Calculated properties

PBEsol run on AlBN2 (space group R3m, #160) finished: lowest zone-center optical phonon frequency (negative if imaginary) = 300.7 cm^-1, mean phonon thermal conductivity κph at a temperature of 300 K = 32.17 W/m-K, κph(300 K) perpendicular to the c axis = 28.52 W/m-K, directionally averaged lattice thermal conductivity at 300 K without isotope scattering = 32.55 W/m-K
LAK run on wurtzite AlN (space group P63mc), +2% biaxial strain in the (0001) plane, other dimensions held finished: calculated band gap Eg = 4.89 eV; vs measured: unstrained AlN (wurtzite, P63mc): band gap = 6.28 eV (300 K)
LDA run on zinc bromide (space group R-3m, #166) finished: calculated band gap Eg = 2.91 eV
GFN1-xTB (tight binding) run on Ge3Si (space group P-4m2), +3% uniaxial strain along [001] finished: mean atomic volume = 24.0 Å3/atom
PET-OMAD-S (machine-learned potential) run on Sr2CaNBi (space group P4/mmm, #123) (remark: doubtful: the cell and its end members may not have kept one structure) finished: mixing enthalpy with respect to Pm-3m Ca3NBi and Pm-3m Sr3NBi = 13.87 meV/atom
PBEsol run on B2 ScRu finished: mean atomic volume = 15.9 Å3/atom; vs measured: volume = 16.43 Å³/atom (diffraction)
PBE run on alpha-tungsten carbide finished: density of electronic states g(E) within roughly 0.2 eV on either side of the Fermi level = 0.144 states/eV per atom, Drude plasma energy ħω_p averaged over directions = 3.115 eV, free-carrier plasma energy in the ab plane = 3.135 eV, c-axis unscreened plasma energy = 3.074 eV, directionally averaged resistivity–mean free path product = 27.04 10⁻¹⁶ Ω m², (ρλ)_ab = 25.74 10⁻¹⁶ Ω m²
PBE run on NaInSe2 (space group R-3m, #166) finished: calculated band gap Eg = 0.97 eV
PET-OMAD-S (machine-learned potential) run on HfScB4 (space group Pmmm, #47) finished: mean atomic volume = 9.8 Å3/atom
PET-OMAD-S (machine-learned potential) run on hcp magnesium (remark: without LO-TO splitting) finished: highest-frequency Γ mode without LO–TO splitting = 251 cm^-1; vs measured: highest zone-centre phonon = 7.23 THz (hcp, 290 K, Γ3+ mode, from force-constant fit to measured phonon data)
GW (G₀W₀@PBE) run on cubic lithium iodide finished: calculated Eg^dir = 6.263 eV; vs measured: band gap = 6.1 eV (NaCl structure)
PBEsol run on CsCl-type IrAl, -1.5% biaxial strain in the (001) plane, other dimensions held finished: density of electronic states g(E) within roughly 0.2 eV on either side of the Fermi level = 0.242 states/eV per atom, Drude plasma energy ħω_p averaged over directions = 4.392 eV, free-carrier plasma energy in the ab plane = 4.280 eV, c-axis unscreened plasma energy = 4.607 eV, directionally averaged resistivity–mean free path product = 23.43 10⁻¹⁶ Ω m², (ρλ)_ab = 26.28 10⁻¹⁶ Ω m²